Simulation summary

formula, space group, case, method, remark, result, experiment
InAl3AsSb3, Cm, +1% biaxial strain in the (001) plane, GGA-PBEsol, -, frequency of the lowest Γ-point optical mode (negative values denote imaginary frequencies) 37.80 cm-1, -
AlIn4Sb2P3, Cm, -, HSE, doubtful: it includes the strain energy of another functional's geometry, heat of formation -0.3 eV atom⁻¹, -
BiLiS2, R-3m, +0.75% biaxial strain in the (0001) plane, GW (G0W0@PBE), -, computed VBM–CBM gap 1.9 eV, -
BaCaIn2Al2Te8, P422, "-3% biaxial strain in the (001) plane, other dimensions held", GGA-PBEsol, -, strain energy 12.05 meV per atom; mean in-plane stress (negative in compression) -2.053 GPa, -
Na2SiTeO6, R3, -, SevenNet-0 (machine-learned potential), without LO-TO splitting, maximum zone-center phonon frequency (no LO-TO splitting) 700 cm-1, -
Ru2Al3, I4/mmm, +1% uniaxial strain along [100], GGA-PBEsol, -, average volume per atom 14 A^3/atom, -
ZnPbS2, Pmn2_1, -, HSE, -, computed VBM–CBM gap 1.1 eV, -
Ga2C, P63/mmc, -, HSE, -, heat of formation 0.4 eV atom⁻¹, -
SnGa2HgAs4, I-42m, -, PET-MAD-S 1.6 (machine-learned potential), without LO-TO splitting, maximum zone-center phonon frequency (no LO-TO splitting) 241 cm-1, -
ordered Cd0.4Hg0.6Te, R3m, "-3% biaxial strain in the (0001) plane, other dimensions held", HSE, -, computed Eg (direct) 0.533 eV, -
Sn3PbCl8, Cm, -, TM, -, conduction-band effective mass 0.78 mₑ, -
ScVO4, P2/c, -, HSE, -, heat of formation -3.0 eV atom⁻¹, -
SrPtGe3, I4mm, "+3.6% uniaxial strain along [001], other dimensions held", GGA-PBEsol, -, density of electronic states g(E) within roughly 0.2 eV on either side of the Fermi level 0.328 states/eV per atom; strain energy 10.36 meV per atom; axial stress under uniaxial loading (tensile positive) 4.454 GPa, -
wurtzite ZnTe, -, -2.4% biaxial strain in the (10-10) plane, GGA-PBEsol, -, strain energy 9.759 meV per atom; mean in-plane stress (negative in compression) -2.376 GPa, -
LiAu3Hf2, P4mm, on the lattice of Hf2Au3Cu, r²SCAN, -, ρ0 × λ (∥ c) 43.72 10⁻¹⁶ Ω m², -
La3YS6, P3m1, -0.5% biaxial strain in the (11-20) plane, r²SCAN, -, strain energy 0.255 meV per atom; mean in-plane stress (negative in compression) -0.317 GPa, -
Al2GaLa2Ge, P-6m2, "+1% biaxial strain in the (0001) plane, other dimensions held", HSE, -, density of electronic states g(E) within roughly 0.2 eV on either side of the Fermi level 0.367 states/eV per atom; strain energy 3.158 meV per atom; mean in-plane stress (negative in compression) 2.034 GPa, -
antiperovskite InTi3N, -, +1% biaxial strain in the (001) plane, rVV10, -, average volume per atom 15 A^3/atom, -
In2NAs, P3m1, -1.5% biaxial strain in the (10-10) plane, HSE, -, computed VBM–CBM gap 0.0 eV, -
Cr8N, Fm-3m, -, GGA-PBEsol, -, frequency of the lowest Γ-point optical mode (negative values denote imaginary frequencies) -33.83 cm-1, -
CaGeTe2, R-3m, at 2 GPa, r²SCAN, -, unit-cell parameter a 4.308 Å; c-axis lattice parameter 21.46 Å; density 5.315 g/cm^3; mean NN distance 3.031 Å; distance from calcium to the closest atom in its first coordination shell 3.133 Å; largest Ca–ligand distance in the first coordination shell 3.133 Å, -
L12 CdPt3, -, on the lattice of Pt3In, PET-MAD-S 1.6 (machine-learned potential), -, frequency of the lowest Γ-point optical mode (negative values denote imaginary frequencies) 107.5 cm-1, -
Al2PdLi, Fm-3m, -, HISS, -, computed VBM–CBM gap 0.0 eV, -
Sc6O, P-31m, -, r²SCAN, -, heat of formation -0.9 eV atom⁻¹, -
CuCa2O2Br, R-3m, -, GGA-PBEsol, doubtful, conduction-band effective mass 1.03 mₑ, -
ordered InP0.8Sb0.2, Imm2, -1.2% biaxial strain in the (100) plane, r²SCAN, -, average volume per atom 27 A^3/atom, -
Al2GaBP4, P3m1, +1.5% biaxial strain in the (0001) plane, r²SCAN, -, strain energy 5.334 meV per atom; mean in-plane stress (negative in compression) 3.084 GPa, -
V6CN5, Amm2, on the lattice of Ta6CN5, GGA-PBEsol, -, computed VBM–CBM gap 0.0 eV, -
VNO, P21/c, -, MS0, doubtful: it includes the strain energy of another functional's geometry, heat of formation -1.4 eV atom⁻¹, -
orthorhombic SnTi3, -, -, GGA-PBEsol, -, density of electronic states g(E) within roughly 0.4 eV on either side of the Fermi level 1.139 states/eV per atom, -
MnAsS4, C2/m, -, HSE, doubtful: it includes the strain energy of another functional's geometry, heat of formation -0.2 eV atom⁻¹, -
ilmenite-type LiNbO3, R-3, +4.5% shear strain between [1-100] and [11-20], r²SCAN, without LO-TO splitting, maximum zone-center phonon frequency (no LO-TO splitting) 791 cm-1, "unstrained LiNbO3 (R-3): highest zone-centre phonon = 738 cm⁻¹ (powder, Raman scattering)"